Computed values

Q: What does RS-DDH give for C₆H₈N₂O₂ (P2₁/c) (+2.4% biaxial strain parallel to (001), zero out-of-plane strain)?
A: The calculated band gap is 4.55 eV.

Task: estimate the rev-vdW-DF2 result for CuAgC₄N₆ (Amm2).
Answer: calculated band gap 2.24 eV

Q: What does r²SCANh+SOC give for Al2B4As3PSb2 (Cm) (+3% uniaxial strain along [010])?
A: The calculated band gap is 0.93 eV.

Q: What does DFT (LDA) give for orthorhombic NiGe (Pnma) (-1.5% [001] uniaxial strain)?
A: The calculated band gap is 0.00 eV.

Task: estimate the DFT-HSE06 result for Ga3Al2N4P (Cm).
Answer: calculated band gap 1.32 eV

Task: estimate the HSE12 result for La2TiN2Se2 (I4/mmm).
Answer: calculated band gap 1.24 eV

Q: What does DFT-r2SCAN give for CdI2-type SiS₂ (at a pressure of 4 GPa)?
A: The calculated band gap is 1.47 eV.

Q: What does DFT-r2SCAN give for Y3Zn2Ga (P-3m1)?
A: The calculated band gap is 0.00 eV.

Q: What does r²SCAN+rVV10 give for MnGeSe₄ (P2/m) (spin polarisation off)?
A: The calculated band gap is 0.00 eV.

Task: estimate the r²SCAN+rVV10 result for C6H23N3NiO7Se (P-1).
Answer: calculated band gap 2.52 eV

Task: estimate the DFT-HSE06 result for Y₂CS (R3̄m).
Answer: calculated band gap 0.46 eV

Q: What does mTASK give for GeBiSe (C2/m)?
A: The calculated band gap is 0.47 eV.

Q: What does DFT-PBEsol give for Li₂CdSTe (P3m1)?
A: The calculated band gap is 1.53 eV.

Task: estimate the rVV10 result for AuNCO (Cmcm) (at a pressure of 8 GPa).
Answer: calculated band gap 0.94 eV

Q: What does HSE06+D3 give for rhombohedral As₂Te₃ (+2.25% biaxial strain parallel to (0001), zero out-of-plane strain)?
A: The calculated band gap is 0.39 eV.
As measured, unstrained As2Te3 (C2/m) has a band gap of 1.0 eV (298 K).

Task: estimate the TPSSh result for Zn₈SeTe₇ (Pmm2) ([100], [001] shear strain component = +1.2%).
Answer: calculated band gap 1.77 eV

Task: estimate the DD-PBE0 result for NaCdBr₃ (R3̄).
Answer: calculated band gap 5.08 eV

Task: estimate the HSE06+D3 result for C2H7N3O2 (P-1) (-2.4% biaxial strain in the (010) plane).
Answer: calculated band gap 5.10 eV

Task: estimate the DFT-PBEsol result for YTaN₂O (Ima2).
Answer: calculated band gap 1.03 eV
Experimentally, YTaN2O (alloy, Pnma) has a band gap of 2.1 eV (diffuse reflectance).

Q: What does PBEsol+DMFT give for Sc₆IrCo₅ (Cmmm) (+3% [001] uniaxial strain)?
A: The calculated band gap is 0.00 eV.

Q: What does DFT-r2SCAN give for Ta₄V₂MnFe (P4/mmm)?
A: The calculated band gap is 0.00 eV.

Task: estimate the SCAN+rVV10 result for C₁₄H₁₀N₂ (P2₁/c) (at a pressure of 2 GPa).
Answer: calculated band gap 2.59 eV

Task: estimate the evGW@r²SCAN result for Ba₂SrWS₆ (C2/m).
Answer: calculated band gap 1.45 eV

Task: estimate the AK13 result for CaZrN₂O₈ (P3̄).
Answer: calculated band gap 3.63 eV

Task: estimate the DFT-PBEsol result for Mn₅HgS₄Se₂ (P3m1).
Answer: calculated band gap 0.00 eV

Task: estimate the BEEF-vdW result for Re3P (I-4).
Answer: calculated band gap 0.00 eV

Q: What does DFT-HSE06 give for GaInPAs (Pmm2) (at 2 GPa)?
A: The calculated band gap is 1.30 eV.

Task: estimate the mBEEF result for Mg₂PtPd₃ (Cmmm).
Answer: calculated band gap 0.00 eV

Q: What does DFT-HSE06 give for MgZnO₂ (Cm)?
A: The calculated band gap is 3.39 eV.
Measurements on MgZnO2 (alloy, P63mc) find a band gap of 4.5 eV (film).

Task: estimate the DFT (LDA) result for Ir₃Cd₇ (Im3̄m).
Answer: calculated band gap 0.00 eV

Q: What does DFT-HSE06 give for SnTiPt₂Se₈ (P2/m)?
A: The calculated band gap is 0.56 eV.

Q: What does DFT-HSE06 give for Cd₂ZnS₃ (I4/mmm)?
A: The calculated band gap is 1.03 eV.